Computed values

Crystal & Space group & Functional & Result & measured \\
\hline
GaAsHBr & P3m1 & HSE & calculated band gap 1.98 eV & - \\
RhLa3O7 & Cmcm & r²SCAN & volume 14.4 Å³/atom & - \\
NaBi3S5 & P-1 & a fit to the RPA's screening (on r²SCAN's bands) & inverse range of the screening 1.17 Å⁻¹ & - \\
LiSiC & P63/mmc & HSE & magnetic moment 0.00 μB/atom & - \\
TiYO3 & P1 & r²SCAN+U & magnetic moment 0.00 μB/atom & TiYO3 (orthorhombic GdFeO3-type perovskite, Pnma): saturation moment per atom = 0.16 μB (single crystal, magnetometry) \\
eskolaite (chromium sesquioxide) & - & r²SCAN & largest atomic moment 2.35 μB; magnetisation 0.00 T; lead of parallel spins over the best other order -72 meV per magnetic atom & ordered moment = 2.48 μB (for Cr, by spherical neutron polarimetry) \\
MoInS2 & P-3m1 & r²SCAN+rVV10 & volume 20.4 Å³/atom & - \\
chalcopyrite ZnSiP2 & I-42d & HSE & complexity factor of the electrons in HSE06 1.4; electron mass in HSE06, in the lightest direction 0.27 mₑ; electron mass in HSE06, in the heaviest direction 0.81 mₑ; least vertical distance from the electrons' band to the next, near its edge, in HSE06 0.44 eV; assured complexity factor of the electrons in HSE06 1.3; assured density-of-states mass of the electrons in HSE06 0.41 mₑ & - \\